When Cu2RhAl3 (P4/mmm) is calculated with DFT (r2SCAN), the volume is 13.0 Å³/atom. We ran DFT (PBEsol) on ZrW₂ (No. 194) and found that its volume is 18.2 Å³/atom. As measured, ZrW2 (Fd-3m) has a volume of 18.40 Å³/atom (diffraction). When RhPt2Sn4 (C2/m) is calculated with DFT (PBEsol), the volume is 20.6 Å³/atom. When NiAu2Zn2 (C2/m) is calculated with DFT (r2SCAN), the volume is 14.6 Å³/atom. When SrPt₄Sb₆ (No. 15) is calculated with DFT (PBEsol), the volume is 24.1 Å³/atom. We ran DFT (r2SCAN) on Fe (No. 225) (remark: doubtful) and found that its volume is 9.9 Å³/atom. When it is measured, the volume is 11.58 Å³/atom (diffraction). When Zn2In2S5 (R3m) is calculated with rVV10, the volume is 22.9 Å³/atom. Measurements on it find a volume of 22.00 Å³/atom (diffraction). We ran DFT (r2SCAN) on V₄Mn₃Mo (No. 229) (remark: doubtful) and found that its volume is 13.6 Å³/atom. We ran DFT (PBEsol) on Mg₂HfZrNi₄ (No. 65) and found that its volume is 14.7 Å³/atom. We ran PET-OMAD-S (machine-learned potential) on Ge5Te6 (C2/m) and found that its volume is 26.3 Å³/atom. When HfCoSi (Pnma) is calculated with DFT (r2SCAN), the volume is 14.2 Å³/atom. When MgZn₂SSe₂ (No. 119) is calculated with hybrid DFT (HSE06), the volume is 23.0 Å³/atom. When CsRb2Na15As6 (P31m) is calculated with DFT (r2SCAN), the volume is 29.2 Å³/atom. We ran rev-vdW-DF2 on ScSbS₃ (No. 12) and found that its volume is 21.5 Å³/atom. When Cd5Hg7S12 (Pm) is calculated with Stillinger-Weber (force field), the volume is 25.0 Å³/atom. We ran hybrid DFT (HSE06) on Ir₂AlGaO₈ (No. 44) and found that its volume is 9.9 Å³/atom. We ran DFT (r2SCAN) on Pt₆AlGa (No. 121) and found that its volume is 14.9 Å³/atom. When La₄SbTe₂S (No. 10) is calculated with DFT (r2SCAN), the volume is 32.3 Å³/atom. When Ga₃SeS₂ (No. 8) is calculated with r2SCAN+D3(BJ), the volume is 22.6 Å³/atom. When BaMgS₂ (No. 62) is calculated with hybrid DFT (HSE06), the volume is 26.3 Å³/atom. We ran PET-OMat-S (machine-learned potential) on WRh₃ (No. 59) and found that its volume is 14.4 Å³/atom. In experiments on WRh3 (P63/mmc), the volume is 14.00 Å³/atom (diffraction). We ran EAM (force field) on CoCu5Al (R3m) and found that its volume is 12.4 Å³/atom. We ran DFT (PBEsol) on Hf₆CuAs₂ (No. 189) and found that its volume is 18.5 Å³/atom. When Sr₃Bi₂ (No. 164) is calculated with hybrid DFT (HSE06), the volume is 40.8 Å³/atom. We ran rVV10 on VSe₂H (No. 160) and found that its volume is 15.6 Å³/atom. When Ag₂CdGeS₄ (No. 82) is calculated with DFT (PBEsol), the volume is 22.3 Å³/atom. We ran r2SCAN-L on MgAlScCd (No. 139) and found that its volume is 20.0 Å³/atom. When Pd₅Sn (No. 65) is calculated with DFT (PBEsol), the volume is 15.3 Å³/atom. We ran vdW-DF2 on SiP (R-3m) and found that its volume is 22.5 Å³/atom. Experimentally, SiP (Cmc21) has a volume of 20.64 Å³/atom (293 K, diffraction). When Ba₂Rh (No. 164) is calculated with PET-OMAD-S (machine-learned potential), the volume is 41.6 Å³/atom. We ran SevenNet-0 (machine-learned potential) on SbVO4 (P21/c) (remark: not the ground state) and found that its volume is 11.5 Å³/atom. When Sc₂Fe₂CSn₂ (No. 12) is calculated with PET-OMat-S (machine-learned potential), the volume is 16.9 Å³/atom.